Simulation summary

Compound, Space group, System, Theory, Remark, Result, experiment
CaGaHSi, "P3m1, No. 156", -, DFT-PBEsol, -, unit-cell edge length a 4.053 angstrom; lattice parameter c 4.615 angstrom; calculated density 3.513 g/cm3; shortest Ca–X distance (X in the first shell) 2.358 angstrom; maximum first-shell Ca–neighbour separation r_max 2.358 angstrom, "a = 4.091, c = 4.763 Å (diffraction)"
zinc-blende BP, "F-43m, No. 216", -0.75% biaxial strain in the (110) plane, HSE06@PBE, -, calculated Eg 1.87 eV, unstrained BP (F-43m): band gap = 2.1 eV
AlB2-type B₂Ti, -, +2.4% uniaxial strain along [1-100], DFT-r2SCAN, -, DOS near EF (about ±0.2 eV) 0.122 states/eV per atom; isotropically averaged Drude plasma energy 3.521 eV; orientation-averaged ρλ product 24.37 10⁻¹⁶ Ω m²; E_strain 9.579 meV per atom; longitudinal stress in uniaxial tension (+) or compression (−) 14.80 GPa, -
hcp Re, -, -3% biaxial strain in the (10-10) plane, DFT-PBE, -, calculated Eg 0.00 eV, "unstrained Re (P63/mmc): band gap = 0 eV (a metal, no gap)"
NaCl-type ILi, -, -, GW (G0W0 from PBE), -, calculated direct band gap 6.099 eV, band gap = 5.9 eV
face-centered cubic Al, -, at 3 GPa, MEAM (force field), -, volume per atom 16.0 Å³ per atom, Al (Fm-3m) at ambient pressure: volume = 16.41 Å³/atom (diffraction)
zinc-blende AlAs, -, -2% biaxial strain in the (111) plane, GFN1-xTB (tight binding), -, E_strain 7.516 meV per atom; mean biaxial stress (tension positive) -2.832 GPa, -
NaCl-type CaSe, -, +1.2% biaxial strain in the (001) plane, DFT (LDA), -, volume per atom 25.1 Å³ per atom, -
ordered Al₀.₅In₀.₅N, "R-3m, No. 166", -, DFT-r2SCAN, doubtful, orientationally averaged effective hole mass (harmonic average) 0.705 m_0, -
ordered In₀.₅Al₀.₅P, "P-4m2, No. 115", -, WC, -, calculated Eg 1.49 eV, "In0.5Al0.5P (alloy, F-43m): smallest direct gap = 2.61 eV (film, 6e+17 carriers per cm³, p-type cladding layer in laser structure, photoreflectance)"
fcc La, -, -, DFT-PBE, doubtful, direction-averaged CLTE at 300 K 6.457 ppm/K; macroscopic Grüneisen parameter at 300 K 0.418, "La (P63/mmc): Grüneisen parameter = 0.7; La (hexagonal, P63/mmc): linear thermal expansion coefficient = 4.99 10⁻⁶/K (293 K)"
ordered Mg₀.₅Zn₀.₅O, "P4/mmm, No. 123", +4.5% shear strain between [001] and [100], DFT-r2SCAN, -, conduction-band effective mass 0.26 m_0, -
Rb, Im-3m, -, DFT-r2SCAN, -, intrinsic resistivity at 300 K 5.0 μΩ·cm, "resistivity = 12.5 μΩ cm (bcc, 293 K)"
Au₂Y, "I4/mmm, No. 139", -, DFT-PBEsol, without LO-TO splitting, highest phonon wavenumber at q = 0 (without LO–TO splitting) 173 cm-1, -
A15 SnV₃, "Pm-3n, No. 223", -, PET-OMAD-S (machine-learned potential), -, bulk modulus 164 GPa, -
ordered Ba₀.₇₅Sr₀.₂₅Te, "Pm-3m, No. 221", -, DFT (LDA), -, mixing energy relative to BaTe and SrTe in the Fm-3m structure 17.93 meV per atom, -